DFT results

Zr2Cu (I4/mmm, No. 139), (001) surface, slab thickness = 16.6 Å by r²SCAN → work function φ 3.8 eV
GaIn2P3 (Imm2, No. 44), neutral gallium on the phosphorus site (next to 2 Ga and 2 In), 30-atom supercell, referenced to the pure elements by PET-OMat-S+D3(BJ) (machine-learned potential) → energy of formation 2.1 eV
AlGaPSb (P3m1, No. 156), zinc atom occupying a gallium lattice site, substituted fraction x = 1/9 by GGA-PBE → lattice parameter a 4.099 Å, lattice parameter c 6.859 Å, average nearest-neighbor distance at the 4-coordinate dopant site 2.530 Å, change in average atomic volume -0.597 %
L10 CuNi, neutral nickel on the copper site, 32-site supercell by r²SCAN (remark: doubtful) → density of states within about 0.4 eV of the Fermi energy 0.950 states/eV per atom, spin polarization near the Fermi level -54.72 %
wurtzite GaAs, (11-20) surface, slab thickness = 4.1 Å by r²SCAN → electron affinity (EA) 3.7 eV [expt.: GaAs (F-43m): electron affinity 4.07 eV (300 K)]
VScAs2Br2 (Pm, No. 6), two-dimensional crystal, 2L by LDA (remark: doubtful) → electron affinity (EA) 5.2 eV
BiSbS3 (Cm, No. 8) by PBE+D3(BJ) → volume 24 Å^3/atom
NbP (I41md, No. 109), neutral niobium vacancy, 36-atom supercell, P-rich conditions by GGA-PBE (remark: doubtful) → energy of formation 2.4 eV
Si2GeSn (R3m, No. 160), arsenic atom occupying a tin lattice site, substituted fraction x = 1/7 by GGA-PBEsol (remark: doubtful) → ΔE_sub 0.0 eV
alpha-SnSe (Pnma, No. 62), two-dimensional crystal, 4L by rev-vdW-DF2 → VBM depth below vacuum 4.6 eV [expt.: SnSe (orthorhombic (GeS-type, Pnma)): ionisation energy 4.92 eV ((100) face, XPS secondary cut-off)]
Ru2Co7Rh3 (P321, No. 150) by GGA-PBEsol → density of states within about 0.4 eV of the Fermi energy 1.375 states/eV per atom, spin polarization near the Fermi level 3.49 %, maximum atom-resolved spin moment 1.352 Bohr magnetons, mixing energy relative to RhCo3 and RhRu3 in the P-6m2 structure 55.95 meV per atom
MoWSi4 (Cmmm, No. 65), (010) surface, slab thickness = 11.7 Å by r2SCAN+rVV10 → work function φ 4.6 eV
Li15Si4 (I-43d, No. 220), neutral silicon vacancy, 38-site supercell by r²SCAN → density of states within about 0.4 eV of the Fermi energy 0.143 states/eV per atom
TaMoSeS3, sheet by LDA (remark: doubtful) → work function φ 6.1 eV
Fe3Co2Ni (P-3m1) by GGA-PBEsol → density of states within about 0.2 eV of the Fermi energy 1.232 states/eV per atom, spin polarization near the Fermi level -75.58 %, maximum atom-resolved spin moment 2.783 Bohr magnetons
Hg2Sb2Se5S, sheet by PBEsol+D3 → electron affinity (EA) 4.8 eV
HfO2 (Pca21, No. 29), neutral oxygen vacancy (4-fold site), 24-atom supercell, O-rich conditions by WC (remark: doubtful: it includes the strain energy of another functional's geometry) → energy of formation 6.5 eV
NbC (F-43m, No. 216) by GGA-PBEsol → density of states within about 0.2 eV of the Fermi energy 0.494 states/eV per atom, Fermi-surface average of v_F 5.388 10⁵ m/s
AlGaAsP (Cm, No. 8), (010) surface, slab thickness = 11.8 Å by GGA-PBEsol → electron affinity (EA) 4.4 eV
Sn2Ni3Au2 (C2/m, No. 12), (001) surface, slab thickness = 15.1 Å by GGA-PBE → average nearest-neighbor distance 2.570 Å, slab thickness between the outermost nuclei 13.29 Å, closest atom–atom distance 2.522 Å
hexagonal La2O3 (P-3m1), (0001) surface, 18.6 Å film by vdW-DF2 → VBM depth below vacuum 5.9 eV
InAlBAs3 (P3m1) by GGA-PBE → formation energy per atom 0.0 eV atom⁻¹
ZrHf (P-6m2, No. 187), sodium atom occupying a zirconium lattice site, substituted fraction x = 1/18 by GGA-PBE → lattice parameter a 3.218 Å, lattice parameter c 5.122 Å, average nearest-neighbor distance at the 12-coordinate dopant site 3.212 Å, change in average atomic volume -0.007 %
CdTe, (110) surface, slab thickness = 14.0 Å by PBE0@PBE → VBM depth below vacuum 6.1 eV [expt.: ionisation energy 5.78 eV ((110) face)]